| compound | space group | case | theory | remark | result | lab value |
|---|---|---|---|---|---|---|
| Zn₂La₃ (001) surface | I4/mmm | 9.5 Å thick film | PBEsol | - | WF 2.85 eV | - |
| Rh3Cu | R-3m | (11-20) surface, 6.7 Å film | MACE-MPA-0 (machine-learned potential) | - | surface energy per unit area 2.20 J m⁻² | - |
| Ca10LiIn | P-1 | - | r²SCAN | - | calculated VBM–CBM gap 0.00 eV | - |
| NbHf₃VC₅ | Imm2 | - | PET-MAD-S 1.6 (machine-learned potential) | - | formation energy -0.89 eV/atom | - |
| SnAg₄Pd | - | film, in (100) orientation,, thickness ≈ 9 Å, indices referred to the ordered cell | PBEsol | doubtful | WF 4.39 eV | - |
| Ba₂SiSSe₃ | P2₁/m | point defect P_Se (site 1 of 2), 4.17% P doping | PBEsol | - | calculated widest gap in the density of states around E_F 1.947 eV; calculated highest occupied to lowest unoccupied eigenvalue gap 0.161 eV | - |
| CaO₂ (010) surface | C2/c | 5.3 Å thick film | TM | doubtful: the result may have an error that comes from the set-up or the analysis | conduction band minimum below the vacuum level 1.99 eV | - |
| Ni₂SiO₄ | Fd3̄m | - | PBEsol+U+SOC | - | largest local magnetic moment (spin contribution) 1.747 μ_B; maximum on-site orbital magnetic moment (absolute value) 0.185 μ_B | Ni2SiO4 (Pnma): ordered moment = 2.08 μB (for Ni, the larger of two sites' moments, at 2 K, by neutron diffraction, on a powder) |
| NiMo₂ (101) surface | I4/mcm | 3.7 Å thick film | r²SCAN | - | near-Fermi-level density of states (DOS, window half-width ≈ 0.2 eV) 1.189 states/eV per atom | - |
| Cu₂BaSi | P6₃/mmc | - | LDA | - | near-Fermi-level density of states (DOS, window half-width ≈ 0.2 eV) 0.380 states/eV per atom | - |
| orthorhombic perovskite ZrSrO₃ | Pnma | point defect Bi_Zr, 1 in every 8 substituted | PBEsol | doubtful | ΔE_sub 8.03 eV | - |
| Ge₂Si (100) surface | C2 | H-terminated 8.3 Å slab | r²SCAN | doubtful: the cell isn't fully relaxed | conduction band minimum below the vacuum level 3.37 eV | - |
| Sn₃In₅Au₄Pd₂ | P1 | - | LDA | - | near-Fermi-level density of states (DOS, window half-width ≈ 0.4 eV) 0.361 states/eV per atom | - |
| cubic Laves phase Co₂Yb | - | point defect Co_Yb⁰, supercell of 24 atoms, under cobalt-rich conditions | AM05 | doubtful: it includes the strain energy of another functional's geometry | formation energy E_f 1.29 eV | - |
| Ni₅Cr | P4/mmm | - | r2SCAN+rVV10 | - | formation energy 0.07 eV/atom | - |
| Ag₄NaCl₅ (100) surface | I4/mmm | 5.8 Å thick film | HSE06 | doubtful: the cells may differ in a second way, such as a distortion that only some of them made, so their differences needn't come from the stated change | E_vac − E_VBM 6.32 eV | - |
| Al₂RhTa (110) surface | P4/mmm | 12.4 Å thick film | r2SCAN+SOC | doubtful | near-Fermi-level density of states (DOS, window half-width ≈ 0.2 eV) 0.465 states/eV per atom | - |
| Zn₄TaZr₅ | P4/mmm | point defect V_Zr⁰ (site 1 of 3), supercell size: 40 atoms | r2SCAN-L | - | near-Fermi-level density of states (DOS, window half-width ≈ 0.4 eV) 0.901 states/eV per atom | - |
| TiV2Ru | F-43m | (110) surface, 10.6 Å film | r²SCAN | - | surface energy per unit area 2.61 J m⁻² | - |
| Ga₂ZnIr₃ (110) surface | P4/mmm | 8.5 Å thick film | r2SCAN+SOC | - | near-Fermi-level density of states (DOS, window half-width ≈ 0.2 eV) 0.528 states/eV per atom | - |
| Sn₂InAu | R3m | - | PET-OMAD-S (machine-learned potential) | doubtful: it relaxed to a cell whose proportions differ from the given one's by over 8% | shear modulus (VRH average) 6.72 GPa; E_Hill 19.32 GPa; stiffness matrix element C11 61.29 GPa; stiffness matrix element C12 54.21 GPa; stiffness matrix element C13 45.20 GPa; stiffness matrix element C33 55.85 GPa | - |
| Hf2Ta2C3 | P-1 | neutral Hf interstitial, 35-atom cell, from the pure elements | MACE-MPA-0 (machine-learned potential) | - | formation energy E_f 7.65 eV | - |
| L21 AlRu₂Nb | - | point defect Ga_Al, 1 in every 8 substituted | HSE06 | - | ΔE_sub 0.63 eV | - |
| TaMo8 | I4/mmm | (110) surface, 13.3 Å film | HISS | - | calculated VBM–CBM gap 0.00 eV | - |